Simulation summary

| formula | symmetry | system | functional | remark | result | experiment |
|---|---|---|---|---|---|---|
| Fe2BP3O12 | P63/m | - | AM05 | - | site-resolved spin magnetic moment of Fe 3.74 Bohr magnetons | - |
| EuB6 | Pm-3m | on the r2SCAN structure | HISS | - | computed band gap 0.00 eV | - |
| Ta5Ge3 | I4/mcm | - | SCAN | - | length of lattice vector a 6.598 Å; lattice parameter c 11.880 Å | a = 6.6, c = 12.01 Å (α, tetragonal) |
| Cu2Cs3I5 | Pnma | - | r²SCAN+rVV10 | - | cohesive energy 2.95 eV per atom | - |
| layered CoLiO2 | - | - | optB88-vdW | - | stiffness matrix element C33 226 GPa; stiffness matrix element C44 60.4 GPa; stiffness matrix element C66 128 GPa | - |
| K | Im-3m | - | r²SCAN+rVV10 | - | stiffness matrix element C33 4.2 GPa; stiffness matrix element C44 2.7 GPa; stiffness matrix element C66 2.7 GPa | C44 = 1.88 GPa (cubic, single crystal, 295 K) |
| hcp Zn | P63/mmc | - | PET-MAD, harmonic, on a structure that the potential relaxed and DFT didn't | without LO-TO splitting | highest Γ-point phonon frequency 113 1/cm | highest zone-centre phonon = 4.57 THz (hcp, 80 K, Γ3+ mode) |
| rock-salt YSb | - | - | r²SCAN | - | formation enthalpy -1.40 eV per atom | formation enthalpy = -1.08 eV/atom (NaCl type) |
| millerite (NiS) | - | - | PET-OMat (a learned potential that was trained on PBE), at its own relaxed structure and not DFT's | - | formation enthalpy -0.34 eV per atom | formation enthalpy = -82 kJ/mol (millerite, 298.15 K) |
| alpha-SnSe | Pnma | - | AM05, Reuss's bound, as under hydrostatic pressure | - | bulk modulus B 29 GPa | bulk modulus = 31.1 GPa (alpha-SnSe, GeS type, orthorhombic Pnma, synchrotron powder XRD in DAC) |
| alpha-NaFeO2-type BiKSe2 | - | - | HSE06, corrected for spin-orbit coupling | - | formation enthalpy -0.77 eV per atom | - |
| cubic WAg2O4 | - | - | HSE06+D3 | D3 may have made this false | computed band gap 3.35 eV | band gap = 3.21 eV (powder, diffuse reflectance) |
| hexagonal InN | - | - | PBEsol | - | formation enthalpy -0.01 eV per atom | formation enthalpy = -4.8 kcal/mol, or -0.104 eV/atom (298 K) |
| tellurobismuthite (Bi2Te3) | - | - | r²SCAN+D4 | - | formation enthalpy -0.27 eV per atom | formation enthalpy = -77.4 kJ/mol (298 K) |
| TaCaO2N | Pmc21 | - | vdW-DF-cx | - | formation enthalpy -2.56 eV per atom | - |
| BiTeCl | P63mc | - | vdW-DF-cx | - | length of lattice vector a 4.230 Å; lattice parameter c 12.590 Å | a = 4.245, c = 12.399 Å (hexagonal layered low-pressure phase, single crystal, single-crystal XRD) |
| Fe5Eu3O12 garnet | - | - | HSEsol | - | net magnetization 0.65 Bohr magnetons per atom | saturation moment per atom = 0.139 μB (garnet) |
| wurtzite ZnO | P63mc | - | revPBE | - | electronic dielectric constant 5.16 | electronic permittivity = 3.76 |
| Tl2TeBr6 | P4/mnc | - | vdW-DF2 | - | formation enthalpy -0.68 eV per atom | - |
| CaTe2O5 | P21/c | - | r²SCAN0 | - | ε(0) 11.8 | CaTe2O5 (phase not stated): static permittivity = 19.3 (ceramic, at 10 GHz) |
| spinel CoCr2O4 | Fd-3m | on the r2SCAN+D3 structure | HSE06 | on the structure from r²SCAN+D3, of the electrons alone, at long wavelengths | index of refraction (n) 2.18; birefringence Δn 0.000 | - |
| PdI2O6 | Pbca | geometry from r2SCAN plus rVV10 nonlocal correlation | CAM-B3LYP | - | computed band gap 6.16 eV | - |
| BN | F-43m | - | r²SCAN+D3 | - | highest vibrational frequency at Γ including longitudinal-transverse optical splitting 1310 1/cm; LO phonon frequency at Γ 1310 1/cm | zone-centre LO phonon = 1305 cm⁻¹ (cubic, zero-pressure intercept of linear pressure fit, Raman spectroscopy) |
| TiBe12 | I4/mmm | - | PET-OMAD, Reuss's bound at 300 K, on a structure that the potential relaxed and DFT didn't | - | bulk modulus B 115 GPa | bulk modulus = 117 GPa (D2b) |